Simulation summary

Ni2InSn (P63/mmc) by HSEsol → calculated VBM–CBM gap 0.00 eV
V2Cr2Mo (No. 38) by PBEsol → calculated VBM–CBM gap 0.00 eV
AlBAsSb (Pmm2), +3% uniaxial strain along [001] by HSE06 → calculated VBM–CBM gap 0.00 eV
Pd2In (No. 227) by N12-SX → calculated VBM–CBM gap 0.00 eV
TaW3Mo4 (Pmm2) by r²SCAN+D3(BJ)-ATM → calculated VBM–CBM gap 0.00 eV
NbInSn (No. 63) by r²SCAN+SOC → calculated VBM–CBM gap 0.00 eV
BeSiB (F-43m) by HISS → calculated VBM–CBM gap 0.00 eV
rock-salt magnesia by B1WC → calculated VBM–CBM gap 6.27 eV; vs measured: band gap 7.8 eV (direct)
cubic cerium(IV) oxide, (111) biaxial strain, ε_∥ = +1.5%, ε_⊥ = 0 by HSE06 → calculated VBM–CBM gap 3.48 eV; vs measured: unstrained CeO2 (fluorite, Fm-3m): band gap 3.2 eV (single crystal, UV-visible absorption)
Ag2InGaSeTe3 (P1) by HSEsol → calculated VBM–CBM gap 1.08 eV
FeGa2Te4 (No. 111), -1.2% uniaxial strain parallel to [001] by HISS (remark: not the ground state) → calculated VBM–CBM gap 1.27 eV
MgZnPbSnS4 (No. 10), +2.4% [010] uniaxial strain, lateral dimensions fixed by HSE06 → calculated VBM–CBM gap 0.56 eV